Simulation summary

DFT (r2SCAN) predicts that pyrochlore gadolinium stannate has a V/N of 13.1 Å^3/atom.

r2SCAN+rVV10 gives PtPb$_2$O$_4$ in No. 55 a V/N of 15.7 Å^3/atom. Experiment gives PtPb2O4 (Pbam) a volume of 16.30 Å³/atom (diffraction).

DFT (r2SCAN) predicts that CaAs2 in Pna21 has a V/N of 30.3 Å^3/atom.

DFT (r2SCAN) predicts that GeSeS in I212121 has a V/N of 26.3 Å^3/atom.